Computed values

Q: What does r²SCAN give for Li5Ni2Fe5O12 (C2, #5)?
A: The V/N is 8.9 Å³/atom.

Experimentally, K2Al2Sb2O7 (P-3m1) has a volume of 17.00 Å³/atom (293 K, diffraction).
Q: What does r²SCAN give for K2Al2Sb2O7 (P-3m1, #164)?
A: The V/N is 17.1 Å³/atom.

Q: What does r²SCAN+U give for PtVO4 (Cmmm, #65)?
A: The V/N is 10.4 Å³/atom.

Q: What does r²SCAN give for GaHf6N3 (P21/m, #11)?
A: The V/N is 15.3 Å³/atom.

Task: estimate the r²SCAN result for CaTb3Mn4O12 (Pm, #6).
Answer: V/N 11.0 Å³/atom

Task: estimate the r²SCAN result for MnNiSi (Pnma, #62).
Answer: V/N 12.0 Å³/atom

Task: estimate the r²SCAN+U result for CaLaFeSbO6 (P1).
Answer: V/N 12.7 Å³/atom

Measurements on Pb2V3O9 (P1) find a volume of 13.55 Å³/atom (293 K, diffraction).
Q: What does r²SCAN+U give for Pb2V3O9 (Cc, #9)?
A: The V/N is 13.7 Å³/atom.